First-principles data

* RuB2 [R-3m]: r²SCAN shear modulus 198 GPa, Young's modulus 487 GPa; vs measured: RuB2 (Pmmn): Young's modulus = 366 GPa (polycrystal, nanoindentation)
* BaRe2P2 [I4/mmm]: r²SCAN computed band gap 0.00 eV